formula	space group	observed	theory	result
Tl9SbAs2S9	P3m1	-	PBE	crystallographic density D_x 6.393 g cm⁻³; ⟨d_NN⟩ 2.648 Å; lattice parameter a 9.856 Å; c lattice constant 7.409 Å; mean nearest-neighbour (NN) distance of arsenic for a coordination number of 3 2.286 Å; mean nearest-neighbour (NN) distance of antimony for a coordination number of 3 2.463 Å
orthorhombic BaSiO3	-	density 4.4 g/cm³ (given as specific gravity), a = 4.585, b = 5.619, c = 12.45 Å (powder XRD, on the paper's own axes)	PBEsol	crystallographic density D_x 4.476 g cm⁻³; ⟨d_NN⟩ 1.821 Å; lattice parameter a 4.555 Å; lattice parameter b 5.581 Å; c lattice constant 12.46 Å; mean nearest-neighbour (NN) distance of silicon for a coordination number of 4 1.640 Å
SnInAg6	P4/mmm	-	PBEsol	crystallographic density D_x 10.17 g cm⁻³; ⟨d_NN⟩ 2.932 Å; mean nearest-neighbour (NN) distance of silver for a coordination number of 12 2.940 Å
zinc-blende SiGe	-	-	PBE	crystallographic density D_x 3.817 g cm⁻³; ⟨d_NN⟩ 2.423 Å; mean nearest-neighbour (NN) distance of germanium for a coordination number of 4 2.423 Å; mean nearest-neighbour (NN) distance of silicon for a coordination number of 4 2.423 Å
HgCd3Te4	P-43m	-	PBEsol	crystallographic density D_x 6.343 g cm⁻³; ⟨d_NN⟩ 2.813 Å; lattice parameter a 6.499 Å; mean nearest-neighbour (NN) distance of cadmium for a coordination number of 4 2.811 Å; mean nearest-neighbour (NN) distance of mercury for a coordination number of 4 2.821 Å
Mg4ZrGeO8	I-4	-	PBEsol	crystallographic density D_x 3.563 g cm⁻³; ⟨d_NN⟩ 1.885 Å; lattice parameter a 7.224 Å; c lattice constant 6.950 Å; mean nearest-neighbour (NN) distance of germanium for a coordination number of 4 1.784 Å; mean nearest-neighbour (NN) distance of zirconium for a coordination number of 4 1.955 Å
GaAl2In9Se12	P31m	-	PBE+D3(BJ)	crystallographic density D_x 5.207 g cm⁻³; ⟨d_NN⟩ 2.604 Å; lattice parameter a 6.835 Å; c lattice constant 16.59 Å; mean nearest-neighbour (NN) distance of gallium for a coordination number of 4 2.588 Å; mean nearest-neighbour (NN) distance of aluminum for a coordination number of 4 2.535 Å
SnCd4SiO8	C2/m	-	PBEsol	crystallographic density D_x 6.624 g cm⁻³; ⟨d_NN⟩ 1.975 Å; lattice parameter a 11.18 Å; lattice parameter b 6.269 Å; c lattice constant 6.183 Å; conventional-cell β 123.1 degrees
NiCu3	Pm-3m	-	PBEsol	crystallographic density D_x 9.389 g cm⁻³; ⟨d_NN⟩ 2.498 Å; lattice parameter a 3.533 Å; mean nearest-neighbour (NN) distance of nickel for a coordination number of 12 2.498 Å; mean nearest-neighbour (NN) distance of copper for a coordination number of 12 2.498 Å
TiWSe4	Pmma	-	r2SCAN+D3(BJ)	crystallographic density D_x 7.141 g cm⁻³; ⟨d_NN⟩ 2.532 Å; lattice parameter a 12.85 Å; lattice parameter b 3.355 Å; c lattice constant 5.906 Å; mean nearest-neighbour (NN) distance of titanium for a coordination number of 6 2.561 Å
Ta3Nb3C5N	C2	-	PBE	crystallographic density D_x 10.21 g cm⁻³; ⟨d_NN⟩ 2.140 Å; lattice parameter a 10.82 Å; lattice parameter b 5.413 Å; c lattice constant 5.949 Å; conventional-cell β 123.2 degrees
Ga2AlIn3S2Se4	Cm	-	PBE+D3(BJ)	crystallographic density D_x 4.785 g cm⁻³; ⟨d_NN⟩ 2.497 Å; lattice parameter a 16.38 Å; lattice parameter b 3.831 Å; c lattice constant 11.97 Å; conventional-cell β 124.6 degrees